Q: What does HSE06 hybrid DFT give for Ga2 O7 Si2 in P-1, triclinic?
A: The calculated energy gap is 5.78 eV.

Q: What does DD-r2SCANH with spin-orbit coupling give for Ca2 Ga2 Ge1 O7 in P21, monoclinic?
A: The calculated energy gap is 6.68 eV.

Task: estimate the an optimally tuned hybrid with spin-orbit coupling result for Ga2 Mg2 S1 Se4 in P-3m1, trigonal.
Answer: calculated energy gap 2.06 eV

Q: What does r2SCAN+rVV10 give for As1 In1 Se1 in Pnma, orthorhombic?
A: The calculated energy gap is 0.90 eV.

Task: estimate the DD-RSH-CAM with spin-orbit coupling result for As4 Cd1 Ga4 S1 in R3m, rhombohedral.
Answer: calculated energy gap 1.30 eV

Task: estimate the HSE06 hybrid DFT result for S2 Sc2 Te1 in Immm, orthorhombic.
Answer: calculated energy gap 1.65 eV

Q: What does HSE06 hybrid DFT give for Ca1 O6 Pb1 Ti2 in P4/mmm, tetragonal?
A: The calculated energy gap is 2.65 eV.

Measurements on Si3N4 (P31c) find an optical gap of 5.6 eV (powder, diffuse reflectance edge).
Task: estimate the DD-r2SCANH result for alpha-Si3N4 in P31c.
Answer: calculated energy gap 7.29 eV

Q: What does r2SCAN+rVV10 give for Ba8 Bi4 O3 in I4/mmm, tetragonal?
A: The calculated energy gap is 0.00 eV.

Q: What does r2SCAN+U give for RbFeTi3O8 in Cm?
A: The calculated energy gap is 2.73 eV.

Q: What does DD-r2SCANH with spin-orbit coupling give for Mg5ZnN4 in Pmmn?
A: The calculated energy gap is 2.65 eV.

Task: estimate the r2SCAN meta-GGA result for Cr1 Li1 O4 Rb1 in P31c, trigonal.
Answer: calculated energy gap 3.27 eV

As measured, CuAl0.5Ga0.5O2 (alloy, R-3m) has a band gap of 2.84 eV (optical absorption).
Q: What does HSE06 hybrid DFT give for Al1 Cu2 Ga1 O4 in P-3m1, trigonal?
A: The calculated energy gap is 2.89 eV.

Q: What does PBE0 give for Br6 Ca1 Hf1 in P-31m, trigonal?
A: The calculated energy gap is 4.77 eV.

Task: estimate the HSE06 hybrid DFT result for Ga1 N2 Sc1 in Pmc21, orthorhombic.
Answer: calculated energy gap 3.66 eV

Task: estimate the r2SCAN+U result for Cr1 K1 O7 V2 in P2/c, monoclinic.
Answer: calculated energy gap 1.86 eV